{"formula": "InBiS₂", "sg": "C2/m", "xc": "GGA-PBEsol", "cell length a [angstrom]": 16.92, "cell length b [angstrom]": 3.748, "length of lattice vector c [angstrom]": 6.463, "mass per unit volume [g cm⁻³]": 6.336, "mean nearest-neighbor separation [angstrom]": 2.626, "∠(a, c) of the conventional cell [degrees]": 97.08}
{"formula": "Cr3Si-type Mo₃Sn", "xc": "r2SCAN meta-GGA", "cell length a [angstrom]": 5.099, "mass per unit volume [g cm⁻³]": 10.18, "mean nearest-neighbor separation [angstrom]": 2.625, "experimental value": "a = 5.094 Å"}
{"formula": "rhombohedral WS₂", "case": "+2.4% uniaxial strain along [1-100]", "xc": "rev-vdW-DF2", "cell length a [angstrom]": 3.227, "length of lattice vector c [angstrom]": 18.43, "mass per unit volume [g cm⁻³]": 7.539, "mean nearest-neighbor separation [angstrom]": 2.417, "minimum first-shell distance around S [angstrom]": 2.417, "maximum first-shell S–neighbour separation r_max [angstrom]": 2.437, "experimental value": "unstrained WS2 (3R, R3m): a = 3.158, c = 18.49 Å, density 7.73 g/cm³"}
{"formula": "CuInSn", "sg": "R3̄m", "xc": "r2SCAN meta-GGA", "cell length a [angstrom]": 4.493, "length of lattice vector c [angstrom]": 22.00, "mass per unit volume [g cm⁻³]": 7.696, "mean nearest-neighbor separation [angstrom]": 2.730}
{"formula": "CaPd₅Si", "sg": "P4/mmm", "xc": "r2SCAN meta-GGA", "cell length a [angstrom]": 4.001, "length of lattice vector c [angstrom]": 7.124, "mass per unit volume [g cm⁻³]": 8.740, "mean nearest-neighbor separation [angstrom]": 2.552}
{"formula": "Mg₈Cu₂AlZn", "sg": "P422", "case": "-0.5% uniaxial strain along [001]", "xc": "r2SCAN meta-GGA", "cell length a [angstrom]": 6.647, "length of lattice vector c [angstrom]": 5.118, "mass per unit volume [g cm⁻³]": 3.039, "mean nearest-neighbor separation [angstrom]": 2.697, "minimum first-shell distance around Mg [angstrom]": 2.766, "maximum first-shell Mg–neighbour separation r_max [angstrom]": 3.574}
{"formula": "NaScAg2Cl6", "sg": "R3", "case": "-0.75% biaxial strain in the (0001) plane", "xc": "r2SCAN meta-GGA", "cell length a [angstrom]": 6.719, "length of lattice vector c [angstrom]": 18.26, "mass per unit volume [g cm⁻³]": 3.463, "mean nearest-neighbor separation [angstrom]": 2.552, "minimum first-shell distance around Ag [angstrom]": 2.633, "maximum first-shell Ag–neighbour separation r_max [angstrom]": 2.933}
{"formula": "InSiTe₃", "sg": "P3̄1m", "xc": "HSE06+D3", "cell length a [angstrom]": 7.050, "length of lattice vector c [angstrom]": 7.302, "mass per unit volume [g cm⁻³]": 5.555, "mean nearest-neighbor separation [angstrom]": 2.561, "minimum first-shell distance around In [angstrom]": 2.998, "maximum first-shell In–neighbour separation r_max [angstrom]": 2.998}